DFT results

We ran SCAN on rhombohedral germanium(II) telluride and found that its theoretical Eg is 0.4 eV. Experiment gives it a band gap of 0.6 eV (distorted rock salt).
When rock-salt BaS (Fm-3m) is calculated with DFT (PBEsol), the shear modulus (VRH average) is 26.00 GPa, the Young's modulus E in the Hill approximation is 65.78 GPa, the elastic stiffness constant C11 is 104.6 GPa, the elastic stiffness constant C12 is 17.66 GPa and the elastic stiffness constant C44 is 18.18 GPa.
We ran DFT (r2SCAN) on antifluorite diiridium phosphide and found that its bulk resistivity at room temperature is 4 μΩ cm.
When B2 cobalt monoaluminide is calculated with PET-OMAD-S (machine-learned potential), the longitudinal wave velocity of the polycrystalline aggregate is 7.237 km/s, the aggregate shear-wave velocity VS is 4.244 km/s and the Debye characteristic temperature from elastic data is 625.3 K. Experimentally, it has a Debye temperature of 630 K (calorimetric, adiabatic low-temperature calorimetry).
We ran DFT (PBEsol) on tetragonal Ti2WZrSi4 (No. 119) and found that its theoretical Eg is 0.0 eV.
We ran DFT (PBE) on rock-salt CaSe (Fm-3m) (+3% uniaxial strain along [001]) and found that its theoretical Eg is 2.1 eV. In the lab, unstrained CaSe (NaCl type, Fm-3m) shows a band gap of 3.85 eV (single crystal, 2 K, indirect, X conduction band to Γ valence band).
When hexagonal BiAgBa (No. 194) is calculated with DFT (PBEsol), the elastic stiffness constant C44 is 23.31 GPa, the VRH Poisson's ratio is 0.244, the longitudinal wave velocity of the polycrystalline aggregate is 3.026 km/s, the aggregate shear-wave velocity VS is 1.760 km/s and the Debye characteristic temperature from elastic data is 183.3 K. In the lab, BiAgBa (P63/mmc) shows a Debye temperature of 173 K (single crystal, calorimetric, low-temperature Cp/T fit with T^3 and T^5 terms).
We ran DFT (PBEsol) on trigonal WHfC (No. 156) and found that its density is 15.04 g/cm³, its nearest-neighbor distance averaged over all atoms is 2.171 Å, its lattice constant a is 3.093 Å, its length of lattice vector c is 4.989 Å and its average W-site bond length (3 nearest neighbors) is 2.139 Å.